According to r2SCAN+rVV10, YZr4N6 (#12) has a bulk modulus B_0 of 200 GPa.

At the r2SCAN meta-GGA level, CaNb2O6 (#12) shows a bulk modulus B_0 of 103 GPa.

At the r2SCAN meta-GGA level, RbScHBP2O9 (#2) shows a bulk modulus B_0 of 60 GPa.

According to r2SCAN meta-GGA, Ti7AgAl24 (#123) has a bulk modulus B_0 of 112 GPa.

According to r2SCAN+rVV10, K2MgTe2 (#72) has a bulk modulus B_0 of 19 GPa.

According to r2SCAN+rVV10, Hf3Sn (Cmcm) has a bulk modulus B_0 of 124 GPa.

According to r2SCAN meta-GGA, Ag8MnHf4O4(PO4)7 (#1) has a bulk modulus B_0 of 59 GPa.

According to r2SCAN meta-GGA, LaCo2B2 (#139) has a bulk modulus B_0 of 144 GPa.

According to r2SCAN meta-GGA, BaGd2Se6 (#71) has a bulk modulus B_0 of 46 GPa.

At the r2SCAN meta-GGA level, Pt7CdGe2 (#139) shows a bulk modulus B_0 of 203 GPa.

According to r2SCAN+rVV10, La4Zn2O (I4/mmm) has a bulk modulus B_0 of 60 GPa.

According to r2SCAN meta-GGA, ScAl3 (#166) has a bulk modulus B_0 of 91 GPa. As measured, ScAl3 (L1_2, Pm-3m) has a bulk modulus of 99 GPa (298 K).

At the r2SCAN meta-GGA level, Gd8Lu7VO24 (P-1) shows a bulk modulus B_0 of 160 GPa.

According to DFT (PBEsol), Ta3C (#166) has a bulk modulus B_0 of 245 GPa.

According to r2SCAN meta-GGA, CsCl-type ZrCo has a bulk modulus B_0 of 133 GPa. Measurements on it find a bulk modulus of 140 GPa (polycrystal, 296 K, ultrasonic).

At the r2SCAN meta-GGA level, Ti4WIr3 (#139) shows a bulk modulus B_0 of 235 GPa.

According to r2SCAN meta-GGA, Pd8Bi2Sb (#12) has a bulk modulus B_0 of 129 GPa.

At the r2SCAN+rVV10 level, NaZnAs (#129) shows a bulk modulus B_0 of 46 GPa.

At the r2SCAN meta-GGA level, NaZn4As3 (R-3m) shows a bulk modulus B_0 of 49 GPa.

According to r2SCAN meta-GGA, TaOsSi (#189) has a bulk modulus B_0 of 282 GPa.

At the r2SCAN meta-GGA level, orthorhombic perovskite SrPbO3 shows a bulk modulus B_0 of 124 GPa.

At the r2SCAN+rVV10 level, Eu3Pt13B2 (P6/mmm) shows a bulk modulus B_0 of 192 GPa.

According to r2SCAN+rVV10, La4SI5 (#12) has a bulk modulus B_0 of 30 GPa.

According to r2SCAN+rVV10, NbRu2Pt (#123) has a bulk modulus B_0 of 300 GPa.

According to r2SCAN meta-GGA, Tc3Si (Immm) has a bulk modulus B_0 of 300 GPa.

According to r2SCAN meta-GGA, Hf24FeGe15 (Imm2) has a bulk modulus B_0 of 142 GPa.

According to r2SCAN meta-GGA, CrFeSb4 (#10) has a bulk modulus B_0 of 60 GPa.

According to r2SCAN+rVV10, CsGaSe2-mC16 (#15) has a bulk modulus B_0 of 17 GPa.

According to r2SCAN+rVV10, AlSiSe (#166) has a bulk modulus B_0 of 40 GPa.

According to r2SCAN meta-GGA, Ho2Sn2O7 pyrochlore has a bulk modulus B_0 of 183 GPa.

According to r2SCAN+rVV10, LaAuSb2 (#129) has a bulk modulus B_0 of 74 GPa.

At the r2SCAN meta-GGA level, HfV47N24 (#8) shows a bulk modulus B_0 of 284 GPa.